First-principles data

r²SCAN predicts that Y2LuCrO in P4/mmm (at 15 GPa) (remark: without LO-TO splitting) has a highest phonon wavenumber at q = 0 (without LO–TO splitting) of 517 cm⁻¹.
LDA gives Co₂NiAl₃ in P4/mmm (on the lattice of Co2PtAl3) a mean density of states in a window of roughly ±0.2 eV centred on EF of 0.395 states/eV per atom.
SCAN gives Rh₂ZnIn in P4/mmm (+2% biaxial strain in the (110) plane, other dimensions held) a mean density of states in a window of roughly ±0.2 eV centred on EF of 0.326 states/eV per atom and an average Fermi velocity of 6.290 10⁵ m/s.
r²SCAN gives CdO in Pm-3m a mean density of states in a window of roughly ±0.2 eV centred on EF of 0.282 states/eV per atom, an average Fermi velocity of 1.454 10⁵ m/s and a relative energy vs. the sphalerite-type polymorph of 324.1 meV per atom.
HSE06 gives Sr₂PN in Cm an atomic volume of 26.8 Å³/atom.
GGA-PBEsol gives Rb₂Na₂MgZn₃P₄ in Fmm2 (remark: doubtful) a static dielectric constant κ of 15.3.
PET-OMat-S (machine-learned potential) predicts that ZrRhCuSi2 in I-4m2 (remark: without LO-TO splitting) has a highest phonon wavenumber at q = 0 (without LO–TO splitting) of 493 cm⁻¹.
HSE06 predicts that ZrTaMoSi₆ in P2 has a calculated bandgap energy of 0.00 eV.
GGA-PBEsol predicts that Ta3Ga2 in P4/mbm has a heat of formation of -0.32 eV atom⁻¹.
PET-OMAD-S (machine-learned potential) gives CaRu₂Al₃ in P4/mmm a heat of formation of -0.49 eV atom⁻¹.
optB86b-vdW gives ordered TaSi₀.₇₅Ge₀.₂₅ in C2/m a mean density of states in a window of roughly ±0.2 eV centred on EF of 0.389 states/eV per atom.
rev-vdW-DF2 gives MnP-type PdGe in Pnma a mean density of states in a window of roughly ±0.4 eV centred on EF of 0.281 states/eV per atom.
HISS predicts that α′-Ag₃In (-0.5% uniaxial strain along [111]) has a calculated bandgap energy of 0.00 eV.
r2SCAN+D3(BJ) gives TiClBr₃ in Cc a ⟨d⟩ from the Ti site to its 6 NNs of 2.503 angstrom.
GGA-PBEsol gives Mg₅PdIn in P4/mmm (remark: without LO-TO splitting) a highest phonon wavenumber at q = 0 (without LO–TO splitting) of 268 cm⁻¹.
revTPSS predicts that Be₃Hg₂ZnTe₆ in P3m1 has an electron effective mass m* of 0.10 m_0.
PET-OMAD-S (machine-learned potential) gives Ga₆N₂SbAs₃ in P1 a heat of formation of -0.19 eV atom⁻¹.
HSE06 gives BaSr3Ag4Se6 in Cm a Ba₂Ag₂Se₃–Sr₂Ag₂Se₃ mixing energy (C2/m endmembers as reference) of -7.010 meV per atom.
GGA-PBEsol gives ordered PbSe₀.₂Te₀.₈ in C2/m (+3% biaxial strain in the (010) plane) a total energy per atom referenced to zero strain of 14.96 meV per atom and an average in-plane stress (tensile positive) of 2.354 GPa.
SevenNet-l3i5 (machine-learned potential) gives Sc3In2YN6 in Amm2 a bulk modulus K of 170 GPa.
MS-PBEl predicts that TaNb3Cr8 in P-4m2 has a heat of formation of 0.08 eV atom⁻¹.
r2SCAN+D3(BJ)-ATM predicts that KTlO₂ in P6₃/mmc (remark: without LO-TO splitting) has a highest phonon wavenumber at q = 0 (without LO–TO splitting) of 446 cm⁻¹.
GGA-PBEsol predicts that Ca₂LaO₃ in P3̄m1 has a lowest zone-center optical phonon frequency (negative if imaginary) of 117.5 cm⁻¹.
r²SCAN predicts that Mg5HgO6 in C2/m has an electron effective mass m* of 0.34 m_0.
r²SCAN predicts that Fe₆Co₂NiSi₃ in Imm2 has a volumetric mass density of 7.574 g cm⁻³, a ⟨dNN⟩ of 2.403 angstrom, an a-axis lattice constant of 3.949 angstrom, a unit cell dimension b of 11.85 angstrom, a cell length c of 5.583 angstrom and an average bond length from Co to its 8 closest atoms of 2.407 angstrom.
LDA gives Cs2HgGeSe4 in I-42m (-1.2% uniaxial strain along [110]) a total energy per atom referenced to zero strain of 0.236 meV per atom and a σ_uniaxial (tensile > 0) of -0.198 GPa.
r²SCAN predicts that Na₂InBiIBr₅ in P1 has an electron effective mass m* of 0.81 m_0.
r²SCAN gives BaSr2ZrSn2O9 in P3m1 a heat of formation of -2.84 eV atom⁻¹.
Experimentally, TiNb2Mo (alloy, Im-3m) has a Debye temperature of 322 K (calorimetric, T^3 term of low-temperature heat capacity). GGA-PBEsol predicts that TiNb2Mo in F-43m has a Debye characteristic temperature from elastic data of 270.9 K.
WC predicts that Mg4RhNi in P4/mmm (remark: doubtful) has a mean density of states in a window of roughly ±0.2 eV centred on EF of 0.392 states/eV per atom.
PET-MAD-S 1.6 (machine-learned potential) gives Hf3NbPd8 in C2/m (on the lattice of NbV3Pd8) (remark: without LO-TO splitting) a highest phonon wavenumber at q = 0 (without LO–TO splitting) of 280 cm⁻¹.
HSE06 predicts that BaSr₂Ca₃Mg₆ in C2/m has a mean density of states in a window of roughly ±0.4 eV centred on EF of 0.743 states/eV per atom, a maximum zone-centre vibrational frequency of the computational cell of 181.5 cm⁻¹ and a BaCaMg₂–SrCaMg₂ mixing energy (P4/mmm endmembers as reference) of 1.877 meV per atom.